Computed values

1. Hg4CdSe2Te3 (space group R3m): HSE06 (remark: doubtful: it includes the strain energy of another functional's geometry) ΔEf -0.35 eV per atom
2. MnAl6Ga2 (space group P-62m): r2SCAN (remark: without LO-TO splitting) highest-frequency Γ mode without LO–TO splitting 335 cm⁻¹
3. Cu4ZnCdSi2S4Se4 (space group P1), +1% uniaxial strain along [010]: N12-SX theoretical E_gap 2.04 eV
4. Ta5Mn4Co (space group P4/mmm): r2SCAN (remark: doubtful: two programs disagree under PBEsol) mean density of states in a window of roughly ±0.2 eV centred on EF 0.279 states/eV per atom, largest local magnetic moment (spin contribution) 1.629 μB
5. BaNiF6 (space group R-3m), +1.5% (0001) biaxial strain: SevenNet-l3i5 (machine-learned potential) strain energy per atom 1.724 meV atom⁻¹, average in-plane stress (tensile positive) 1.241 GPa
6. GaAl4P4Sb (space group R3m): PET-OMAD-S (machine-learned potential) elastic constant C44 32.44 GPa, Poisson's ratio (Hill) 0.292, estimated Vickers hardness (empirical correlation) 5.354 GPa, longitudinal wave velocity of the polycrystalline aggregate 6.129 km s⁻¹, transverse sound velocity vt of the polycrystalline aggregate 3.322 km s⁻¹, ΘD (elastic) 394.6 K
7. Ga2Al2N3P (space group R3m): SG4 mean density of states in a window of roughly ±0.2 eV centred on EF 0.099 states/eV per atom
8. ZrRuCoIn (space group F-43m): r²SCAN-L average volume per atom 16.2 A^3/atom
9. HfPo (space group Fm-3m): HISS+SOC (remark: doubtful) average Fermi velocity 5.747 10⁵ m/s
10. NiGe2 (space group C2/m): PBEsol+DMFT largest lasting magnetic moment of any d shell in the paramagnetic regime 0.021 μB, max. instantaneous d moment 0.996 μB, mass enhancement factor 1.114
11. La3Mg4Sc (space group P4/mmm): rMS-RPBEl mean density of states in a window of roughly ±0.2 eV centred on EF 0.996 states/eV per atom
12. Ti3Al (space group Pm-3n): PET-OMat-S (machine-learned potential) GH 40.91 GPa, Hill-averaged Young's modulus 108.6 GPa, elastic constant C11 187.7 GPa, elastic constant C12 63.20 GPa, elastic constant C44 30.70 GPa, Poisson's ratio (Hill) 0.327 [observed: Ti3Al (P63/mmc): shear modulus 59 GPa, Poisson's ratio 0.31 (polycrystal, 298 K); Ti3Al (α2, P63/mmc): Young's modulus 145 GPa]
13. AgAlSiS4 (space group I-4): PBEsol+D3(BJ) theoretical E_gap 2.66 eV
14. C4H21NO6 (space group P2_1/m), under an applied pressure of 1 GPa: TASK effective mass of electrons 0.89 m_0
15. AgCuIn2S4 (space group I-42m), shear strain of +2.25% between the [001] and [110] directions: r2SCAN median optical excitation energy 4.552 eV, strain energy per atom 1.066 meV atom⁻¹, τ_shear 0.662 GPa
16. RhAuCu4 (space group Pmmm), -3% (001) biaxial strain: r2SCAN average volume per atom 12.8 A^3/atom
17. Ti2W5 (space group C2/m), -1.6% uniaxial strain parallel to [010]: r2SCAN longest Ti–X distance (X = first-shell neighbor) 3.220 Å, average Poisson strain 0.518 %
18. CrBrI2 (space group Ama2): N12-SX (remark: not the ground state) largest local magnetic moment (spin contribution) 2.855 μB
19. TiNbNi2Cu2 (space group P-3m1), at the lattice parameters of TiNbNi2Zn2: v2-sregTM mean density of states in a window of roughly ±0.2 eV centred on EF 0.975 states/eV per atom
20. C10H16N2O2 (space group P-1), under an applied pressure of 1 GPa: HSE06+D3 theoretical E_gap 4.18 eV
21. FeCo2Pt5 (space group Amm2): PBEsol average volume per atom 13.7 A^3/atom
22. Cd7HgS7Se (space group R3m): SevenNet-l3i5 (machine-learned potential) ΔEf -0.59 eV per atom
23. Hf2Sn (space group I4/mcm): PET-OMAD-S (machine-learned potential) GH 58.11 GPa, Hill-averaged Young's modulus 149.3 GPa, elastic constant C11 178.8 GPa, elastic constant C12 85.72 GPa, elastic constant C13 68.83 GPa, elastic constant C33 241.8 GPa
24. NaInSb (space group P1): LDA ΔEf -0.27 eV per atom